| Crystal | Space group | Case | Theory | Remark | Result | experiment |
|---|---|---|---|---|---|---|
| tetragonal Li₂PbGeS₄ | I-42m | Ga_Ge defect, 1 in 4 | PET-MAD-S 1.6 (machine-learned potential) | - | energy of substitution -0.27 eV | - |
| Pb3S2Se | Immm | (010) surface, 6.0 Å film | DFT-LDA | - | E_vac − E_CBM 3.31 eV | - |
| monoclinic Ga₅AlP₃As₃ | Pm | - | PET-MAD-S 1.6 (machine-learned potential) | - | Debye characteristic temperature from elastic data 373.3 K | - |
| CrB-type SrSi(100) | - | 7.2 Å film | PBE+D3(BJ) | - | E_vac − EF 3.36 eV | - |
| rhombohedral CdHg₃STe₃ | R3m | - | GGA-PBEsol | - | volume 32.1 Å³ per atom | - |
| Nb2CP | P63/mmc | Br substituting for P, 1 in 8 | r²SCAN | - | energy of substitution 2.14 eV | - |
| monoclinic Al₄PAs₃(010) | Cm | 9.9 Å film | GGA-PBEsol | - | E_vac − E_CBM 3.99 eV | - |
| TiO2-II | Pbcn | neutral O vacancy, 24-atom cell | GFN1-xTB (tight binding) | - | computed maximum gap around the Fermi energy 1.294 eV; computed gap between the highest occupied and lowest unoccupied levels 0.467 eV | TiO2 (Pbcn): optical gap = 3.18 eV (nanostructure, roughly, taken as an indirect gap, at an unstated temperature, by EELS and diffuse reflectance, on a nanocrystalline powder) |
| rhombohedral NaNCO(11-20) | R3m | 3.5 Å film | HSE06@PBE | - | computed Eg 6.22 eV | - |
| Y2TeO6 | R-3 | (10-11) surface, 4.9 Å film | GGA-PBE | - | ionization potential (IP) 5.75 eV | - |
| monoclinic RbMg₄YSb₄ (rubidium magnesium yttrium antimonide) | P2/m | - | SevenNet-l3i5 (machine-learned potential) | - | volume 30.4 Å³ per atom | - |
| wurtzite BP | - | - | PBE+D3(BJ) | - | computed Eg 1.00 eV | BP (F-43m): band gap = 2.0 eV (298 K) |
| orthorhombic CsCl (cesium chloride) | Cmmm | S_Cl defect, under -3% of biaxial strain in the (110) plane, 25% S | PBE+D3(BJ) | - | cell spin magnetic moment 1 Bohr magnetons; largest single-site spin moment (m_max) 0.534 Bohr magnetons | - |
| hexagonal SnGe (tin germanide) | P6₃mc | P_Ge defect, 5.56% P | GGA-PBE | - | computed gap between the highest occupied and lowest unoccupied levels 0.000 eV | - |
| monoclinic W₂MoS₄Se₂ | Cm | 2D sheet, 1 layer | PET-MAD-S 1.6+D3(BJ) (machine-learned potential) | - | formation enthalpy -0.82 eV per atom | - |
| BaSrZrTiO6 | Pmm2 | - | rigid-ion Morse (force field) | doubtful | Debye characteristic temperature from elastic data 570.7 K | - |